Simulation summary

We ran HSE06 on orthorhombic LiAlSiO4 in C2221 and found that its computed least direct gap is 6.95 eV.
When tetragonal nickel tantalate in P42/mnm is calculated with PBE, the volume is 11.6 Å³ per atom. When NiTa2O6 (P42/mnm) is measured, the volume is 11.33 Å³/atom (diffraction).